DFT results

VTlAgF6 [F-43m, no. 216] (-4.5% biaxial strain in the (111) plane) was studied in r2SCAN, where its volume equals 17 Å³ per atom.
GaAl3P4 [Pmm2] (+0.75% biaxial strain in the (100) plane) was studied in PBEsol, where its volume equals 21 Å³ per atom.
RbMgCuTe2 [I-4m2] (+3% uniaxial strain along [110]) was studied in HSE06, where its volume equals 31 Å³ per atom.
Within r2SCAN, Cd3Ru2Y [P6/mmm, no. 191] (at 10 GPa) is found to have a volume of 18 Å³ per atom.
Within LDA, CsCl-type SrTe [Pm-3m] (at 2 GPa) is found to have a volume of 30 Å³ per atom.
Within PET-MAD-S 1.6 (machine-learned potential), AlGa5As2Sb4 [C2, no. 5] is found to have a volume of 27 Å³ per atom.
Within PBEsol, Ni9YLa2 [R-3m, no. 166] is found to have a volume of 14 Å³ per atom.
ZnTiF6 (zinc hexafluorotitanate) [Fm-3m, no. 225] (at 12 GPa) was studied in PBEsol, where its volume equals 13 Å³ per atom.
ScNbO4 [Cmmm] (+1.6% uniaxial strain along [100]) was studied in SevenNet-l3i5 (machine-learned potential), where its volume equals 12 Å³ per atom.
Within PET-OMAD-S (machine-learned potential), Al5Cu6Ta [Cmmm, no. 65] (+1.6% biaxial strain in the (001) plane) is found to have a volume of 13 Å³ per atom.
zinc-blende SiGe [F-43m] was studied in rSCAN, where its volume equals 21 Å³ per atom.
Within HSE06, CrAsS2 [C2/m, no. 12] is found to have a volume of 19 Å³ per atom.
In3Ag2Au4 [C2/m, no. 12] was studied in PBEsol, where its volume equals 19 Å³ per atom.
Within MS-PBEl, PtPd2V3 [P4/mmm, no. 123] is found to have a volume of 14 Å³ per atom.
Within PBEsol, AgCs2Cl [Cmcm, no. 63] is found to have a volume of 42 Å³ per atom.
Zn3CdGa2N2O4 [P1] (-1.5% uniaxial strain along [100]) was studied in PET-MAD-S 1.6 (machine-learned potential), where its volume equals 12 Å³ per atom.
ReSnS4 [C2/m, no. 12] (at 4 GPa) was studied in rVV10, where its volume equals 20 Å³ per atom.
Within r2SCAN, Au7PdCu [P312, no. 149] is found to have a volume of 17 Å³ per atom.
PbSn2ZnS4 [P2/m] was studied in r2SCAN, where its volume equals 23 Å³ per atom.
Ir2NpSi2 [P4/nmm, no. 129] (+2.25% uniaxial strain along [001]) was studied in HSE06 (remark: not the ground state), where its volume equals 17 Å³ per atom.
Within PBEsol, NbZnLaBaO6 [P1, no. 1] (-2% uniaxial strain along [001]) is found to have a volume of 13 Å³ per atom.
GaSiSbN4 [R3, no. 146] was studied in r2SCAN, where its volume equals 17 Å³ per atom.
Within HSE06, CdAg2GeSSe3 [P1, no. 1] is found to have a volume of 26 Å³ per atom.
Within PBEsol, PdMgBN [P4/nmm, no. 129] is found to have a volume of 12 Å³ per atom.
Within r2SCAN+D3(BJ), Sc5AsTe4 [Immm, no. 71] is found to have a volume of 24 Å³ per atom.
orthorhombic perovskite neodymium gallate (+2% biaxial strain in the (001) plane) was studied in PBEsol, where its volume equals 12 Å³ per atom. As measured, unstrained NdGaO3 (Pnma) has a volume of 11.44 Å³/atom (diffraction).
Within SevenNet-0 (machine-learned potential), Rh3Cr [Pm-3m, no. 221] (+3.6% uniaxial strain along [111]) is found to have a volume of 14 Å³ per atom.
Cd2Mg2SeTe3 [Amm2, no. 38] was studied in MACE-MPA-0 (machine-learned potential), where its volume equals 34 Å³ per atom.
Within SOGGA, TaSr6Se8 [Fm-3m, no. 225] is found to have a volume of 30 Å³ per atom.
Within PET-MAD-S 1.6+D3(BJ) (machine-learned potential), AlScYLaO6 [R3, no. 146] (-1.5% uniaxial strain along [11-20]) is found to have a volume of 12 Å³ per atom.
Within PET-OMat-S (machine-learned potential), Ti2Ni2SiGe [P21/m] (at 4 GPa) is found to have a volume of 13 Å³ per atom.
Within PET-OMat-S (machine-learned potential), GaPtW4S8 [F-43m, no. 216] is found to have a volume of 19 Å³ per atom.